{"formula": "orthorhombic Cs₄SnTeS₃", "sg": "#44", "case": "Cm-type order, 33% pairs of dissimilar atoms", "xc": "MACE-MPA-0 (machine-learned potential)", "remark": "doubtful: it relaxed to a cell whose proportions differ from the given one's by over 8%", "ΔE_f [eV atom⁻¹]": -0.94}
{"formula": "rhombohedral In₅AlN₆", "sg": "#146", "xc": "DFT (PBE)", "ΔE_f [eV atom⁻¹]": -0.13}
{"formula": "monoclinic ZrO2", "sg": "P21/c", "xc": "DFT (PBEsol)", "ΔE_f [eV atom⁻¹]": -3.57, "measured": "formation enthalpy = -1100.6 kJ/mol (baddeleyite)"}
{"formula": "monoclinic W₃NbO₈", "sg": "#10", "xc": "r2SCAN meta-GGA", "ΔE_f [eV atom⁻¹]": -2.18}
{"formula": "orthorhombic AgAuSn₈", "sg": "#21", "xc": "DFT (PBE)", "remark": "doubtful: it includes the strain energy of another functional's geometry", "ΔE_f [eV atom⁻¹]": 0.00}
{"formula": "tetragonal MgPd₆Au", "sg": "#123", "xc": "DFT (PBEsol)", "ΔE_f [eV atom⁻¹]": -0.26}
{"formula": "tetragonal Zr₂PbSiO₈", "sg": "#82", "xc": "DFT (PBE)", "ΔE_f [eV atom⁻¹]": -2.53}
{"formula": "hexagonal WSTe", "sg": "#187", "xc": "r2SCAN+rVV10", "remark": "doubtful: it includes the strain energy of another functional's geometry", "ΔE_f [eV atom⁻¹]": -0.42}
{"formula": "rhombohedral YLaAl₂O₆", "sg": "#146", "xc": "MACE-MPA-0 (machine-learned potential)", "ΔE_f [eV atom⁻¹]": -3.22}
{"formula": "orthorhombic Ta₂WGeSi₄", "sg": "#25", "xc": "DFT (PBE)", "ΔE_f [eV atom⁻¹]": 0.05}
{"formula": "trigonal MoReSSe₃", "sg": "#156", "xc": "PBE+D3(BJ)", "ΔE_f [eV atom⁻¹]": -0.45}
{"formula": "tetragonal TiTa₂Nb₂N₅", "sg": "#139", "xc": "DFT (PBEsol)", "ΔE_f [eV atom⁻¹]": -1.32}
{"formula": "rhombohedral Pt₃IrAl₄", "sg": "#146", "xc": "DFT-LDA", "remark": "doubtful: it includes the strain energy of another functional's geometry", "ΔE_f [eV atom⁻¹]": -0.99}
{"formula": "tetragonal tantalum diarsenide (TaAs₂)", "sg": "#139", "xc": "MACE-MPA-0 (machine-learned potential)", "ΔE_f [eV atom⁻¹]": -0.24}
{"formula": "tetragonal LuAg₂", "sg": "#139", "xc": "r2SCAN meta-GGA", "remark": "doubtful: it includes the strain energy of another functional's geometry", "ΔE_f [eV atom⁻¹]": -0.33}
{"formula": "cinnabar-phase mercury selenide", "xc": "MS2", "remark": "doubtful: it includes the strain energy of another functional's geometry", "ΔE_f [eV atom⁻¹]": -0.07, "measured": "HgSe (F-43m): formation enthalpy = -46 kJ/mol (298 K, thermochemical tables)"}
{"formula": "monoclinic Si₄C₃Ge", "sg": "#8", "xc": "SevenNet-0 (machine-learned potential)", "ΔE_f [eV atom⁻¹]": 0.52}
{"formula": "trigonal Ge₂SbGaTe₅", "sg": "#156", "case": "P3m1-type order, 30% pairs of dissimilar atoms", "xc": "DFT-LDA", "remark": "doubtful: it includes the strain energy of another functional's geometry", "ΔE_f [eV atom⁻¹]": -0.05}
{"formula": "orthorhombic CdZnSn₄O₁₀", "sg": "#38", "xc": "r2SCAN meta-GGA", "ΔE_f [eV atom⁻¹]": -1.71}
{"formula": "trigonal GeSi₂C₃", "sg": "#156", "xc": "optB88-vdW", "remark": "doubtful: it includes the strain energy of another functional's geometry", "ΔE_f [eV atom⁻¹]": 0.59}
{"formula": "Ca2ZnO2Cl2", "sg": "I4/mmm", "xc": "DFT (PBEsol)", "ΔE_f [eV atom⁻¹]": -2.29}
{"formula": "BaAl2RuO6", "sg": "R32", "xc": "DFT (PBEsol)", "ΔE_f [eV atom⁻¹]": -1.99}
{"formula": "InAlB2N4", "sg": "Pm", "xc": "PET-OMat-S (machine-learned potential)", "ΔE_f [eV atom⁻¹]": -0.61}
{"formula": "FePI", "sg": "Pmn21", "xc": "DFT (PBEsol)", "ΔE_f [eV atom⁻¹]": -0.18}